First-principles data

The Si_Al defect in AlGaInAs3 in P3m1, #156 (25% Si substitution) was studied in r²SCANh (remark: doubtful), where its theoretical widest gap near the Fermi level equals 0.694 eV, its net spin moment of the cell equals 0.000 μB and its largest spin moment on one atom equals 0.000 μB.
Within GGA-PBE, FeMnTe2 (10-10) in P-3m1, #164 (10.8 Å thin film) is found to have a largest spin moment on one atom of 3.619 μB.
In the lab, MoTe2 (P21/m) shows a formation enthalpy of -84 kJ/mol, or -0.2902 eV/atom (powder, 298.15 K, quoted from O'Hare and Hope). Within DFT-LDA, 2H-MoTe2 in P63/mmc is found to have an energy of formation of -0.3 eV/atom.
AlCoFe2 in P4/mmm, #123 was studied in GGA-PBE, where its density of states within about 0.2 eV of the Fermi level equals 0.934 states/eV per atom, its mean Fermi velocity equals 2.470 10⁵ m/s, its spin polarisation near the Fermi level equals -60.19 % and its largest spin moment on one atom equals 2.036 μB.
Within MACE-MPA-0 (machine-learned potential), Al2Cs2As2O7 in Imm2, #44 is found to have a volume of 20 Å³/atom.
O substituting for P in a sheet of BP (1 in 16) was studied in DFT-LDA, where its largest spin moment on one atom equals 0.117 μB.
A free-standing 2D crystal of Zr2HfSe6 in R-3, #148 (2 layers thick) was studied in PBE0@PBE, where its electron affinity equals 4.5 eV.
PrCd3 in Fm-3m, #225 was studied in SCAN (remark: not the ground state), where its net moment equals 0.6 μB/atom.
Within PET-OMat-S (machine-learned potential), CuNiCoIr in Pmm2, #25 is found to have an energy of formation of 0.1 eV/atom.
ordered NbAs0.5P0.5 (0 1 0) in Imm2, #44 (3.4 Å thin film) was studied in GGA-PBE (remark: doubtful: it includes the strain energy of another functional's geometry), where its surface energy equals 1.8 J/m2.
Within GGA-PBE, Al2ScYN4 in Pmmm, #47 (remark: doubtful: it includes the strain energy of another functional's geometry) is found to have an energy of mixing from YSc3N4 and YAl3N4 in the Pmmm structure of 140.8 meV/atom.
Within PW91, the P_C defect in a sheet of C (1.39% P substitution) (remark: doubtful) is found to have a work function of 4.3 eV.
GaAlB4N6 in P3m1 was studied in MACE-MPA-0 (machine-learned potential), where its shear modulus (Hill average) equals 152.2 GPa, its Young's modulus (Hill average) equals 382.8 GPa, its elastic constant C11 equals 488.9 GPa, its elastic constant C12 equals 157.9 GPa, its elastic constant C13 equals 95.10 GPa and its elastic constant C33 equals 707.8 GPa.
Within GGA-PBE, a neutral O vacancy (next to 5 Mg and 1 Zn) in Mg2ZnO3 in I4/mmm (under +0.75% of biaxial strain in the (001) plane, 30-atom cell, from the pure elements) (remark: doubtful: it includes the strain energy of another functional's geometry) is found to have a defect formation energy of 5.8 eV.
The Ti_Ta defect (site 1 of 2) in NbTa2P3 in C2, #5 (substitution level 1/10) was studied in GGA-PBEsol, where its substitution energy equals -0.1 eV.
Within DFT-LDA, LuN (0 0 1) in Fm-3m, #225 (9.5 Å thin film) (remark: doubtful: it includes the strain energy of another functional's geometry) is found to have a surface energy of 1.5 J/m2.